DFT results

Os$_{2}$Be$_{2}$Al (#127) was studied in r²SCAN, where its resistivity times mean free path equals 19.2 10⁻¹⁶ Ω m², its resistivity times mean free path, along the best axis equals 18.6 10⁻¹⁶ Ω m², its resistivity times mean free path, along the worst axis equals 19.4 10⁻¹⁶ Ω m² and its spin polarisation of the current, negative for the minority spin equals 0.00 %. ilmenite-type CuVO$_{3}$ (#148) was studied in r²SCAN, where its Debye mean of the sound speeds equals 2.79 km/s, its highest sound speed in any direction equals 7.46 km/s, its lowest sound speed in any direction equals 1.50 km/s, its acoustic impedance of a polycrystal equals 34.6 MRayl and its least lattice thermal conductivity at 300 K by Cahill's model equals 1.15 W/(m K). KAg$_{2}$AsO$_{4}$ (#121) was studied in HSEsol, of the electrons alone, at long wavelengths, where its birefringence equals 0.049 and its refractive index equals 1.854. Hf$_{2}$Ti$_{3}$C$_{4}$ (#12) was studied in r2SCAN, from the optical spectrum, where its plasma energy of the free electrons equals 3.53 eV. The (310) face of Tl$_{2}$PbZrSe$_{4}$ (#15) was studied in r²SCAN, where its surface energy equals 0.26 J/m2. perovskite RbUO$_{3}$ was studied in r2SCAN+rVV10, where its bulk modulus equals 148 GPa. Within r²SCAN, Sc$_{4}$C$_{3}$ (#220) is found to have a bulk modulus of 119 GPa. In experiments on it, the bulk modulus is 157 GPa. Within Boltzmann equation in r2SCAN, orthorhombic CaHfO$_{3}$ is found to have a share of the lattice thermal conductivity that is tunnelling between modes at 300 K by the Boltzmann equation in r2SCAN of 10.00 %, a ratio of the best direction's lattice thermal conductivity to the worst's at 300 K by the Boltzmann equation in r2SCAN of 1.17, a lattice thermal conductivity in r2SCAN at 300 K in the worst direction of 4.50 W/(m K), a mean width of the phonons, as a share of their frequency, at 300 K by the Boltzmann equation in r2SCAN of 2.30 % and a mean lattice thermal conductivity at 300 K by the Boltzmann equation in r2SCAN of 4.93 W/(m K). Within G₀W₀@r2SCAN, Rb$_{2}$Cd(CO$_{3}$)$_{2}$ (#166) (start: r²SCAN) is found to have a least direct gap by G0W0 from r2SCAN of 6.03 eV and an excess of the least direct gap over the band gap by G0W0 from r2SCAN of 0.00 eV. Within phonons alone in r2SCAN, at 300 K, Ti4NbN4 (I4/m) is found to have a mean free path of electrons at 300 K in r2SCAN, with any correction for spin-orbit coupling of 4.1 nm and a phonon-limited resistivity at 300 K of 38.74 μΩ cm. Within r2SCAN+U, Ti6VO12 (P1) is found to have a bulk modulus of 205 GPa. Within r²SCAN, the (012) face of Zr$_{2}$NiP (#11) (treated as non-magnetic) is found to have a work function of 3.69 eV. Within r²SCAN, Hg5O4Br2 (Ibam) is found to have a volume of 20.0 Å³/atom. In experiments on Hg5O4Br2 (Ibam), the volume is 19.32 Å³/atom (diffraction). Y$_{5}$Sb$_{4}$S (#87) was studied in r2SCAN+rVV10, where its net moment equals 0.00 μB/atom. ordered Mg$_{0.25}$Cd$_{0.75}$S (#215) (carriers: holes, per-atom: 0.1) was studied in GGA-PBEsol, where its superconducting temperature with 0.1 holes per atom equals 0.0 K, its superconducting temperature by anisotropic theory with 0.1 holes per atom equals 0.0 K, its electron-phonon coupling λ with 0.1 holes per atom equals 0.21 and its logarithmic mean energy of the phonons that couple with 0.1 holes per atom equals 10.0 meV. Cd5Se4S (Imm2) was studied in HSE, where its calculated least direct gap equals 1.58 eV. K$_{2}$Zn$_{3}$Se$_{4}$ (#72) was studied in r²SCAN, where its density equals 4.22 g/cm³, its energy above competing phases equals -3 meV/atom and its cohesive energy equals 2.87 eV/atom. Li2O (Fm-3m) was studied in r²SCAN, where its energy of formation equals -1.98 eV/atom. In the lab, Li2O (Fm-3m) shows a formation enthalpy of -140 kcal/mol. Within HSE, MgMnTe$_{2}$ (#115) (temperature: 300) is found to have a share of the heat-carrying phonons' scattering that is by four-phonon collisions at 300 K by the Boltzmann equation in HSE06 of 25.1 % and a free path beyond which half of the heat is carried at 300 K by the Boltzmann equation in HSE06 of 261.6 nm. LaCuAl$_{6}$ (#123) was studied in r²SCAN, where its volume equals 19.1 Å³/atom. Within r2SCAN, from the optical spectrum, ordered HfGe$_{0.5}$Si$_{0.5}$ (#38) is found to have a plasma energy of the free electrons of 3.50 eV. YSc(BO$_{3}$)$_{2}$ (#148) was studied in r2SCAN+rVV10, where its bulk modulus equals 165 GPa. Within r2SCAN, with independent particles, Tb$_{2}$CoGa$_{8}$ (#123) is found to have a film's extinction coefficient k at 193 nm of 2.39 and a film's refractive index n at 193 nm of 1.25. orthorhombic MgGeN$_{2}$ (#33) (wavelength: 355, thickness: 2000, diameter: 50, bias: 3, gap: HSE06, bands: hse06) was studied in a photodiode's simulation (drift-diffusion, with HSE06's gap and carriers and r2SCAN's spectrum) (remark: for evenly absorbed light, since the calculation absorbs none), where its photodiode bandwidth equals 6.18 GHz and its saturation current density equals 831.2 A/cm². Within Boltzmann equation in PET-MAD, on a structure that the potential relaxed and DFT didn't, LuYO$_{2}$(O$_{2}$) (#8) (temperature: 300) is found to have a mean lattice thermal conductivity at 300 K by the Boltzmann equation in a learned potential of 12.69 W/(m K), a lattice thermal conductivity in its best direction at 300 K by the Boltzmann equation in a learned potential of 14.42 W/(m K), a lattice thermal conductivity in its worst direction at 300 K by the Boltzmann equation in a learned potential of 9.93 W/(m K), a ratio of the best direction's lattice thermal conductivity to the worst's at 300 K by the Boltzmann equation in a learned potential of 1.45, a mean lattice thermal conductivity with one isotope of each element at 300 K by the Boltzmann equation in a learned potential of 12.70 W/(m K) and a mean width of the phonons, as a share of their frequency, at 300 K by the Boltzmann equation in a learned potential of 1.40 %. Within strained cells' stresses (r2SCAN+rVV10), MgBe$_{2}$Te$_{3}$ (#36) (temperature: 900, carriers: electrons, doping: 19) is found to have a longitudinal modulus, as AMSET was given it of 88 GPa. Within GGA-PBEsol, ordered ZnSe$_{0.2}$S$_{0.8}$ (#119) (temperature: 300) is found to have a lattice thermal conductivity in its best direction at 300 K by the Boltzmann equation in PBEsol of 19.70 W/(m K), a mean lattice thermal conductivity with one isotope of each element at 300 K by the Boltzmann equation in PBEsol of 19.21 W/(m K), a share of the heat-carrying phonons' scattering that is by four-phonon collisions at 300 K by the Boltzmann equation in PBEsol of 17.4 %, a free path beyond which half of the heat is carried at 300 K by the Boltzmann equation in PBEsol of 247.6 nm, a lattice thermal conductivity along a at 300 K by the Boltzmann equation in PBEsol of 19.70 W/(m K) and a lattice thermal conductivity along b at 300 K by the Boltzmann equation in PBEsol of 19.70 W/(m K). Within r2SCAN+rVV10, Pr$_{2}$MoB$_{2}$O$_{9}$ (#2) is found to have an energy of formation of -3.00 eV/atom. Within HSE, CeU$_{3}$O$_{8}$ (#65) is found to have a calculated band gap of 1.66 eV. Within r²SCAN, NbRhSi (Pnma) is found to have a volume of 14.6 Å³/atom. As measured, it has a volume of 14.48 Å³/atom (diffraction). Within r²SCAN, the (100) face of Sc$_{2}$Ir$_{3}$Al (#65) is found to have a surface energy of 2.17 J/m2. Within r²SCAN, BaOsSi (#129) is found to have a shear modulus of 17 GPa and a Young's modulus of 42 GPa.